r2SCAN predicts that monoclinic ordered Si₀.₅Ge₀.₃Sn₀.₂ in Cm has an atomic volume of 23.4 Å³ per atom.
N12-SX gives trigonal AcLi₃Sb₂ in P3̄m1 an atomic volume of 23.9 Å³ per atom.
PBEsol predicts that trigonal ZnCa₂O₃ in P3̄m1 has an atomic volume of 12.2 Å³ per atom.
Measurements on C10H12N2O8S2 (P-1) at ambient pressure find a volume of 10.53 Å³/atom (diffraction). r2SCAN+rVV10 predicts that triclinic C₁₀H₁₂N₂O₈S₂ in P1̄ (at 1 GPa) has an atomic volume of 9.5 Å³ per atom.
SevenNet-0 (machine-learned potential) predicts that rhombohedral In₂Hf₃ in R3̄m has an atomic volume of 22.0 Å³ per atom.
OFR2 predicts that tetragonal Mn₂VGe in P4/mmm (-2.4% biaxial strain in the (100) plane) has an atomic volume of 11.3 Å³ per atom.
CHGNet 0.3.0+D3(BJ) (machine-learned potential) predicts that hexagonal GePBr in P6₃mc (at 3 GPa) has an atomic volume of 21.4 Å³ per atom.
PBEsol predicts that monoclinic InBi₂S₄I in C2/m (+3% biaxial strain in the (001) plane) has an atomic volume of 27.8 Å³ per atom.
PBEsol predicts that monoclinic ordered Cs₀.₅Rb₀.₂₅K₀.₂₅CdSb in C2/m (at 2 GPa) has an atomic volume of 34.0 Å³ per atom.
TM predicts that monoclinic In₄Ag₃ in C2/m has an atomic volume of 22.6 Å³ per atom.
CHGNet 0.3.0 (machine-learned potential) predicts that TiWO4 in C2/m has an atomic volume of 13.5 Å³ per atom.
PBEsol gives Ni3Al5 in C2/m (+3% biaxial strain in the (001) plane) an atomic volume of 13.5 Å³ per atom.
r2SCAN gives cubic HgK₂F₆ in Fm3̄m an atomic volume of 16.0 Å³ per atom.
PET-MAD-S 1.6 (machine-learned potential) gives BaSrPdAg3Ga4 in I212121 an atomic volume of 22.1 Å³ per atom.
PBEsol predicts that tetragonal Ag₄PdCa₅ in P4/mmm has an atomic volume of 23.5 Å³ per atom.
revTPSS predicts that tetragonal ordered CaZr₀.₅Ti₀.₅O₃ in P4/mmm has an atomic volume of 12.9 Å³ per atom.
PBEsol predicts that trigonal Fe₂TiLaGe₂ in P3̄m1 has an atomic volume of 16.8 Å³ per atom.
In experiments on Mo2B (I4/mcm), the volume is 12.15 Å³/atom (diffraction). MACE-MPA-0 (machine-learned potential) gives tetragonal dimolybdenum boride an atomic volume of 12.0 Å³ per atom.
PBEsol gives rhombohedral MgHg₂PbTe₄ in R3m an atomic volume of 36.9 Å³ per atom.
rev-vdW-DF2 predicts that monoclinic Sn₃TiS₄Se₄ in Pm (-1.5% uniaxial strain along [010]) has an atomic volume of 23.9 Å³ per atom.
r2SCAN gives tetragonal In₃MgCo₄ in P4/mmm an atomic volume of 14.4 Å³ per atom.
In the lab, C16H12N8S2 (P-1) shows a volume of 10.72 Å³/atom (153 K, diffraction). rVV10 predicts that triclinic C₁₆H₁₂N₈S₂ in P1̄ has an atomic volume of 10.2 Å³ per atom.
r2SCAN+SOC predicts that tetragonal ordered ScAs₀.₁₂₅P₀.₃₇₅Sb₀.₅ in I4/mmm has an atomic volume of 22.4 Å³ per atom.
BEEF-vdW gives chalcopyrite zinc tin antimonide (-1.5% uniaxial strain along [100]) an atomic volume of 33.4 Å³ per atom.